{"compound": "InGaScAs3", "space_group": "P3m1", "method": "SevenNet-0 (machine-learned potential)", "lowest optical phonon at the zone centre (negative if imaginary) [cm⁻¹]": 42.94}
{"compound": "WReS2Se2", "system": "sheet", "method": "rSCAN", "remark": "doubtful", "work function [eV]": 4.73}
{"compound": "sodalite-type tetracalcium trialuminate", "system": "(001)-plane biaxial strain: -3%, cell clamped out of plane", "method": "GGA-PBE", "remark": "doubtful", "energy relative to the unstrained cell [meV/atom]": 19.37}
{"compound": "monoclinic Nb3AsP2", "space_group": "Cm", "system": "+4.5% isotropic strain within the (001) plane", "method": "GGA-PBE", "density of states within about 0.4 eV of the Fermi level [states/eV per atom]": 0.311}
{"compound": "orthorhombic ThGa", "space_group": "Pnma", "system": "-0.75% axial strain in the [001] direction", "experimental value": "unstrained ThGa (Pnma): volume 25.58 Å³/atom (diffraction)", "method": "PET-MAD-S 1.6 (machine-learned potential)", "volume [Å³/atom]": 24.7}
{"compound": "rhombohedral ScInO3", "space_group": "R-3", "method": "SevenNet-0 (machine-learned potential)", "volume [Å³/atom]": 12.6}
{"compound": "rhombohedral InSbSeTe2", "space_group": "R3m", "system": "-3% isotropic strain within the (0001) plane", "method": "PBE+D3(BJ)", "energy relative to the unstrained cell [meV/atom]": 12.89, "mean in-plane stress, positive in tension [GPa]": -2.469}
{"compound": "orthorhombic Pt2GaSb", "space_group": "Pmn21", "system": "+2.4% isotropic strain within the (001) plane", "method": "PET-OMAD-S (machine-learned potential)", "volume [Å³/atom]": 18.0}
{"compound": "CsRbMnF6", "space_group": "F-43m", "method": "GGA-PBEsol", "largest spin moment on one atom [μB]": 2.697}
{"compound": "hexagonal ordered Pd2Si0.5Ge0.5", "space_group": "P-6m2", "method": "GGA-PBEsol", "formation energy [eV/atom]": -0.50}
{"compound": "rhombohedral Ni3Fe", "space_group": "R-3m", "system": "-2.4% axial strain in the [0001] direction", "method": "GGA-PBEsol", "mean transverse strain [%]": 0.568}
{"compound": "trigonal GaAlNAs", "space_group": "P3m1", "system": "-2% isotropic strain within the (0001) plane", "method": "r²SCAN", "energy relative to the unstrained cell [meV/atom]": 8.390, "mean in-plane stress, positive in tension [GPa]": -4.261}